DFT results

Cu3GaS4 [#121] by r²SCAN+rVV10 -> elongation of the equilibrium shape 1.03, flatness of the equilibrium shape 1, mean surface energy of the equilibrium shape 0.75 J/m², formation energy of a 5 nm particle -0.403 eV per atom, sphericity of the equilibrium shape 0.94, share of the equilibrium shape on {001} 0.5 %
Hg5S4Se [#156] by r²SCAN+rVV10 -> flatness of the equilibrium shape 1, mean surface energy of the equilibrium shape 0.34 J/m²
Cu2MnTe2 [F-43m], (210) surface by DFT (r2SCAN) (remark: perhaps lowered by a distortion) -> surface energy 0.50 J/m2
cubic nickel monoxide, neutral vacancy on the Ni sublattice by r²SCAN+U with the RPA's correction -> energy of a vacancy of Ni with the RPA's correction 3.31 eV
Ge3Si3V10 [#42], (115) facet by DFT (r2SCAN) -> surface energy 2.23 J/m2
As3Ge3Rb [#62] by DFT (r2SCAN) -> density 4.49 g/cm³, energy above competing phases -9 meV/atom, cohesive energy 3.25 eV/atom
Au6LiZn2 [#136] by DFT (r2SCAN) -> magnetic moment 0.00 μB/atom
Co2Ge3 [C2/c] by DFT (r2SCAN) -> formation energy 0.02 eV/atom
AlBa7O48Ta16 [#1] by DFT-PBEsol -> volume 15.1 Å³/atom
tetradymite-type Bi2Se2Te by vdW-DF-cx -> volume 30.1 Å³/atom [observed: volume = 29.43 Å³/atom (diffraction)]
HoPO4 [P21/c], (110) surface by DFT (r2SCAN) -> surface energy 0.64 J/m2
W3TeO12 [P1] by hybrid DFT (HSE06) -> theoretical band gap with spin-orbit coupling 3.41 eV